Calculations on monoclinic WMgO4 with rev-vdW-DF2 yield a volume of 11.1 Å³/atom. As measured, WMgO4 (P2/c) has a volume of 11.00 Å³/atom (diffraction).
With MS2, we obtain for Ba3Ta2Se9 (barium tantalum selenide) in P2_1/c, monoclinic a lattice constant a of 7.363 Å, a lattice constant b of 12.541 Å, a lattice constant c of 17.668 Å and a cell angle β of 97.16 degrees. As measured, it has a = 7.358, b = 12.374, c = 17.593 Å (monoclinic Ba3TM2Se9 type, 273 K, single-crystal XRD, on the paper's own axes).
With r2SCAN0, we obtain for zinc-blende BP in F-43m a volume of 11.5 Å³/atom. In experiments on BP (F-43m), the volume is 11.68 Å³/atom (diffraction).
With vdW-DF3-opt2, we obtain for Pb7O7BBr3 in C2/c, monoclinic a lattice constant a of 16.238 Å, a lattice constant b of 8.978 Å, a lattice constant c of 21.345 Å and a cell angle β of 97.07 degrees.